Simulation summary

Ba3GeO [Pm-3m], with the lattice vectors of Ba3SnO; DFT (r2SCAN); calculated band gap 0.00 eV [experiment: Ba3GeO (Pnma): optical gap 0.58 eV (at an unstated temperature, by diffuse reflectance, on a polycrystal)]
BiInF6 [P-3]; revPBE0 (remark: doubtful: it includes the strain energy of another functional's geometry); energy relative to the R-3 order 4.836 meV/atom
Al2AsSb [R3m]; DFT (LDA); calculated band gap 0.76 eV
GaSeCl [Pmmn]; r2SCAN+D3(BJ); median energy of the optical transitions 5.480 eV
C23H11F5O2S2 [P-1]; DD-r2SCANH; calculated smallest direct gap 2.998 eV
Ba2UCuS6 [Fm-3m]; DFT (r2SCAN); energy of formation -1.58 eV per atom
CdZn3S2Se2 [Pmm2]; DFT (r2SCAN); transverse speed of sound in a polycrystal 2.338 km/s; elastic Debye temperature 276.4 K
Nb4Ir4Ga2BiSb [I-4], +6.75% shear, axes [110] and [001]; CHGNet 0.3.0 (machine-learned potential); energy relative to the unstrained cell 4.395 meV/atom; shear stress 1.039 GPa
SrAgAs [P63/mmc]; hybrid DFT (HSE06); bulk modulus 53 GPa
IrNiCuAl [Pmmm]; DFT (LDA); energy of formation -0.41 eV per atom
F [Fmmm], at 4 gigapascals; HSE06+D3; volume 12.0 Å³ per atom
Ti2TaAl [P4/mmm]; hybrid DFT (HSE06) (remark: doubtful: it includes the strain energy of another functional's geometry); energy of formation -0.23 eV per atom
stannite Cu2CdGeSe4 [I-42m], +2% biaxial strain in the (001) plane; DFT (PBEsol) (remark: doubtful); mean in-plane stress, positive in tension 1.272 GPa
CaCdMn8As4 [P2/m]; PBEsol+DMFT; calculated band gap 0.00 eV
La4Se3 [R-3m]; WC; density of states within about 0.2 eV of the Fermi level 0.980 states/eV per atom
Co3Ni2Si5 [C2/m]; MACE-MPA-0 (machine-learned potential); energy of formation -0.36 eV per atom
Mg4NiRhPd2Sb4 [I222]; PET-OMat-S (machine-learned potential) (remark: without LO-TO splitting); top optical phonon 251 cm⁻¹
BaSr4La [Amm2]; PET-OMat-S (machine-learned potential); volume 52.3 Å³ per atom
SnC2N2Se2 [P-1]; hybrid DFT (HSE06); calculated smallest direct gap 2.912 eV
Cs2SiH6 [Fm-3m], uniaxial strain ε = +1% along [001]; HSE06+BSE; binding energy of the lowest direct exciton 0.776 eV; refractive index at 589 nm with excitons 1.946
HfV2N3 [P21/m]; hybrid DFT (HSE06); density of states within about 0.4 eV of the Fermi level 0.117 states/eV per atom
Cd2PbSe2Te [P3m1], with the lattice vectors of Cd2HgSe2Te; DFT (PBEsol); mean electron mass 0.36 electron masses
BaGa [P-1]; optPBE-vdW; volume 33.8 Å³ per atom
SnSiO3 [P2/c]; DD-RSH-CAM; calculated smallest direct gap 4.297 eV
Sr3As2 [R-3c]; DFT (r2SCAN); lowest optical phonon at the zone centre (negative if imaginary) 72.08 cm⁻¹
Ca2IrNi3P4 [P-4m2]; PET-OMat-S (machine-learned potential); shear modulus (Hill average) 52.58 GPa; Young's modulus (Hill average) 138.7 GPa; elastic constant C11 185.7 GPa; elastic constant C12 85.33 GPa; elastic constant C13 99.48 GPa; elastic constant C33 218.0 GPa
Y4SiGeTe2 [Imma], Imma ordering, 46% unlike pairs; DFT (PBEsol); energy relative to the P2/m order 2.251 meV/atom
MoCo5 [Cmmm], +3% biaxial strain in the (100) plane, other dimensions held; DFT (r2SCAN); mean distance to the nearest neighbour 2.495 Å; shortest distance from Mo to its first shell of neighbours 2.532 Å; longest distance from Mo to its first shell of neighbours 2.662 Å
In2PAs [P4/mmm]; DFT (r2SCAN); lattice constant a 3.957 Å; lattice constant c 5.593 Å; density 6.362 g/cm³; mean distance to the nearest neighbour 2.796 Å
Ba4Au2AsP [P2/m]; DFT (LDA); calculated smallest direct gap 0.498 eV
BaZn2O3 [Immm]; hybrid DFT (HSE06); calculated band gap 3.14 eV
AgCNO [Pnnm]; DFT (PBEsol); median energy of the optical transitions 7.350 eV